Computed values

## TaIrCo4 in F-43m, +1.5% biaxial strain in the (001) plane
DFT (LDA) results
remark: doubtful
V/N: 11.7 Å³/atom

## Ga₃Sc₅ in P6₃/mcm, in the unit cell of Sc₅Pb₃
DFT-r2SCAN results
N(E) within ~0.4 eV of EF: 0.971 states/eV per atom

## BaSrTl4S4 in P2/m
DFT (LDA) results
remark: doubtful: it includes the strain energy of another functional's geometry
ΔEf: -1.10 eV per atom

## C18H12N4 in P-1, -1.5% biaxial strain in the (001) plane
vdW-DF2 results
remark: doubtful
hole conductivity effective mass (directional harmonic mean): 0.869 m_e

## YScSe2O6F2 in Pm, +1.6% biaxial strain in the (010) plane
DFT-HSE06 results
calculated band-gap energy: 5.31 eV

## SnAuNi in F4̄3m
DFT-PBEsol results
calculated band-gap energy: 0.00 eV

## MnCuO₂ in P1̄, -1% [100] uniaxial strain
DFT-r2SCAN results
V/N: 11.4 Å³/atom
measured: unstrained MnCuO2 (C2/m): volume = 11.38 Å³/atom (diffraction)

## GeSSe in P2
SOGGA results
remark: doubtful: it includes the strain energy of another functional's geometry
ΔEf: -0.22 eV per atom

## TaFeBa₂O₆ in P4/mmm, P4/mmm ordered phase, 33% dissimilar pairs
mBEEF results
N(E) within ~0.4 eV of EF: 0.137 states/eV per atom
spin polarisation in the vicinity of the Fermi level: -65.53 %
largest local spin magnetic moment μ_spin: 4.022 μ_B

## body-centered tetragonal In, +3% [001] uniaxial strain
TM results
optical reflectance for 589 nm light: 91.21 %
refractive index at a wavelength of 589 nm: 0.937
Im(ñ) at 589 nm: 6.233
refractive index at a wavelength of 193 nm: 0.090
Im(ñ) at 193 nm: 1.790
measured: unstrained In (I4/mmm): refractive index = 0.65 (at 420 nm, 298 K)

## MgCdHg4Se2Te4 in C2
r2SCAN+rVV10 results
remark: doubtful
CBM effective mass: 0.38 m_e

## Ag6Si2O7 in P2/c
mTASK results
refractive index at a wavelength of 589 nm: 2.284
refractive index at a wavelength of 193 nm: 1.875
Im(ñ) at 193 nm: 0.615

## CaBaTe₂ in P4/mmm
PET-OMAD-S (machine-learned potential) results
V/N: 37.2 Å³/atom

## BeCuGaSe3 in Cc
TPSS results
CBM effective mass: 0.14 m_e

## CuNiCo₄ in P3m1
DFT-r2SCAN results
optical reflectance for 589 nm light: 64.73 %
refractive index at a wavelength of 589 nm: 3.088
Im(ñ) at 589 nm: 4.279
refractive index at a wavelength of 193 nm: 1.452
Im(ñ) at 193 nm: 1.621

## Pb₅Au₂ in R3̄m, under an applied pressure of 1 GPa
DFT-HSE06 results
V/N: 28.6 Å³/atom

## Ga₂Te₂ClBr in P1̄, P1̄ ordered phase, 100% dissimilar pairs
r2SCAN+D3(BJ) results
D_calc: 4.412 g/cc
mean nearest-neighbor separation: 2.370 Å

## HfFe4Zr in F-43m, +2% uniaxial strain along [001]
PBEsol+DMFT results
maximum long-time d-shell magnetic moment in the paramagnetic phase: 0.775 μ_B
highest instantaneous on-site magnetic moment of the d electrons: 1.953 μ_B
mass enhancement factor: 1.941

## CuMgO₂ in I4mm
rev-vdW-DF2 results
N(E) within ~0.2 eV of EF: 0.195 states/eV per atom
mean magnitude of the group velocity on the Fermi surface: 6.171 10⁵ m/s
c11: 289.9 GPa
c12: 83.64 GPa
c13: 2.32 GPa
c33: 23.96 GPa

## Pt₂Ta₃ZrGe₄ in Cm
DFT-r2SCAN results
cell length a: 10.58 Å
b: 3.697 Å
cell length c: 9.730 Å
D_calc: 12.96 g/cc
mean nearest-neighbor separation: 2.551 Å
angle between the a and c axes of the conventional cell: 117.7 deg

## brannerite-type V₂ZnO₆, +2% [001] uniaxial strain
DFT-r2SCAN results
remark: doubtful
hole conductivity effective mass (directional harmonic mean): 1.328 m_e

## Ni₆Pt₆PdCo in Cm
DFT-r2SCAN results
N(E) within ~0.4 eV of EF: 0.841 states/eV per atom
spin polarisation in the vicinity of the Fermi level: -52.49 %
largest local spin magnetic moment μ_spin: 2.195 μ_B

## CuSrBaP₂ in Cmc2₁
PET-OMAD-S (machine-learned potential) results
V/N: 26.0 Å³/atom

## InPt₂ in P6₃/mmc, under an applied pressure of 5 GPa
PET-OMat-S (machine-learned potential) results
V/N: 16.9 Å³/atom

## B2 InRh, biaxially strained by +3% in the (001) plane, cell otherwise fixed
DFT (LDA) results
N(E) within ~0.2 eV of EF: 0.594 states/eV per atom
mean magnitude of the group velocity on the Fermi surface: 3.831 10⁵ m/s

## NiCoNa₂O₄ in C2/m
DFT-PBEsol results
ΔEf: -1.30 eV per atom

## Pd₂Lu₂Li₂SiGe in R3m
mTASK results
CBM effective mass: 0.36 m_e

## AlNaO₂ in P6₃/mmc, in the unit cell of AgAlO₂
MS2 results
calculated minimum direct band gap: 1.938 eV

## Ge₂CdBr₆ in P3̄1m
mBEEF results
hole conductivity effective mass (directional harmonic mean): 1.370 m_e

## PbCd₃Se₄ in Pm3̄m
DFT-PBEsol results
lowest optical-branch frequency at the BZ center (negative for an imaginary mode): 37.16 cm⁻¹

## PuAl2 in P6/mmm
HISS results
remark: not the ground state
magnetization M: 1.75 μB/atom

## ScSeF in C2/m
SCAN+rVV10 results
remark: doubtful
CBM effective mass: 0.99 m_e